First-principles data

r2SCAN+rVV10 run on YMgAsS (P3m1) finished: B0 = 69 GPa
r²SCAN run on orthorhombic V-Pd-Cu compound V₄Pd₃Cu (C222) finished: B0 = 181 GPa
r²SCAN run on orthorhombic Fe-Co-Al compound Fe₃CoAl₄ (Cmmm) finished: B0 = 146 GPa
r²SCAN run on trigonal TlBa₂Hf₂TaO₉ (P3̄m1) finished: B0 = 177 GPa
r²SCAN run on cubic MnRuIrSi (manganese ruthenium iridium silicide) (F4̄3m) finished: B0 = 261 GPa
r²SCAN run on tetragonal NaCu₂O₄ (sodium copper oxide) (I4₁/a) finished: B0 = 72 GPa
r²SCAN run on orthorhombic Cu₅NiAl₆Se₁₂ (copper nickel aluminum selenide) (Pmm2) finished: B0 = 73 GPa
r2SCAN+rVV10 run on monoclinic Re(NH₃)₂O(OH)₂·2H₂O (P2₁/c) finished: B0 = 46 GPa
r2SCAN+rVV10 run on wurtzite zinc telluride finished: B0 = 52 GPa [expt.: ZnTe (cubic ZnS type, F-43m): bulk modulus = 51 GPa (mean cation polyhedral modulus, equals crystal's by symmetry)]
r2SCAN+rVV10 run on rhombohedral B₃₄O₉S₂₈ (R3) finished: B0 = 57 GPa
r²SCAN run on hexagonal Ta₂Fe₃Ge (tantalum iron germanide) (P6₃/mmc) finished: B0 = 192 GPa
r²SCAN run on CrFeAl (P4/nmm) finished: B0 = 128 GPa
r²SCAN run on cubic Ti-Nb-V-Al compound TiNbVAl (F4̄3m) finished: B0 = 131 GPa
r2SCAN+U run on orthorhombic Li₃NiMnAlMo₂O₈ (C222) finished: B0 = 155 GPa
r²SCAN run on orthorhombic Mn₄NiRhAlGe (Pmm2) finished: B0 = 116 GPa
r2SCAN+rVV10 run on cubic Hf-Co-Pd-Sn compound HfCoPdSn (F4̄3m) finished: B0 = 160 GPa
r²SCAN run on orthorhombic Th-Pt-Cd compound Th₅Pt₄Cd (Pmmm) finished: B0 = 91 GPa
r²SCAN run on hexagonal RhSF (P6₃mc) finished: B0 = 39 GPa
r2SCAN+rVV10 run on bobierrite (Mg₃(PO₄)₂·8H₂O) finished: B0 = 54 GPa
r²SCAN run on cubic Sc₆Ni₁₂Cu₆Ga₁₄Ge (Pm3̄) finished: B0 = 138 GPa
r²SCAN run on YNb2Al4 (I4/mmm) finished: B0 = 120 GPa
r²SCAN run on triclinic zinc pyrovanadate (P1̄) finished: B0 = 109 GPa [expt.: Zn2V2O7 (C2/c): bulk modulus = 58 GPa (powder, synchrotron XRD under pressure)]
r²SCAN run on orthorhombic Ni-Pt compound Ni₂Pt₃ (Immm) finished: B0 = 235 GPa
r²SCAN run on Ba5Ta4O15 (P-3m1) finished: B0 = 127 GPa
r2SCAN+rVV10 run on monoclinic MgBeB₄C₄ (Cm) finished: B0 = 165 GPa
r²SCAN run on MgSc2ZrO6 (R3) finished: B0 = 175 GPa
r²SCAN run on orthorhombic dicalcium stannide finished: B0 = 33 GPa
r²SCAN run on rhombohedral Ba₆SrI₁₄ (barium strontium iodide) (R3̄) finished: B0 = 21 GPa
PBEsol run on tetragonal Fe₄Be₃Si (iron beryllium silicide) (I4/mcm) finished: B0 = 187 GPa
r²SCAN run on Hf2Mn3Fe (R-3m) finished: B0 = 106 GPa
r²SCAN run on V2NiH6 (P21/m) finished: B0 = 105 GPa
r²SCAN run on monoclinic Hf₄FeC₃P₂ (P2₁/m) finished: B0 = 194 GPa